First-principles data

| Compound | Space group | Case | experiment | Method | Result |
|---|---|---|---|---|---|
| CaIn2PbBr6 | R3 | +3% uniaxial strain along [0001], other dimensions held | - | HSE06 hybrid DFT | theoretical direct band gap 3.925 eV |
| rhombohedral BiFeO3 | R3c | -3% biaxial strain in the (0001) plane | - | PBEsol+SOC | theoretical direct band gap 0.733 eV |
| Al4GeO8 | C2/m | +2% uniaxial strain along [100], other dimensions held | - | DFT (PBEsol) | theoretical direct band gap 3.808 eV |
| AcRhH6 | R-3m, #166 | -1% biaxial strain in the (0001) plane | - | sX-LDA | theoretical direct band gap 2.835 eV; E_strain 1.135 meV/atom; average in-plane stress (σxx + σyy)/2 (tensile > 0) -1.654 GPa |
| low cristobalite (SiO2) | - | -0.5% biaxial strain in the (001) plane | unstrained SiO2 (P42/mnm): optical gap = 8.75 eV (single crystal, 290 K, optical absorption threshold) | GW (G0W0 from HSE06) | theoretical direct band gap 9.200 eV |
| Na2Tl3Br5 | C2/m, #12 | - | - | DFT (PBEsol) | theoretical direct band gap 2.672 eV |
| CO2 | Cc, #9 | - | - | HSE06 hybrid DFT | theoretical direct band gap 9.725 eV |
| WO2Cl2 | Pmc21, #26 | -2% biaxial strain in the (100) plane | unstrained WO2Cl2 (Cc): band gap = 2.8 eV (UV-vis diffuse reflectance) | HSE06 hybrid DFT | theoretical direct band gap 2.823 eV |
| Mg5S2Te3 | I-4m2, #119 | - | - | HSE06 hybrid DFT | theoretical direct band gap 3.125 eV |
| Mg2SSe | R-3m, #166 | -3% biaxial strain in the (0001) plane | - | MN12-SX | theoretical direct band gap 4.181 eV |
| NaMgCuSe2 | P2/c | - | - | DD-r2SCANH | theoretical direct band gap 4.022 eV |
| NaIrS2 | P-3m1, #164 | - | - | mBEEF | theoretical direct band gap 1.707 eV |
| YScAlN3 | P3m1, #156 | +0.8% uniaxial strain along [1-100] | - | DFT-LDA | theoretical direct band gap 1.403 eV |
| Cd5Hg2S6Se | Imm2, #44 | +2% uniaxial strain along [100] | - | HSE06 hybrid DFT | theoretical direct band gap 1.245 eV; E_strain 1.653 meV/atom; uniaxial stress σ (positive in tension) 1.020 GPa |
| perovskite RbCaH3 | - | - | - | SCAN | theoretical direct band gap 3.752 eV |
| Ga2Al5As5Sb2 | R3m | - | - | RS-DDH | theoretical direct band gap 1.015 eV |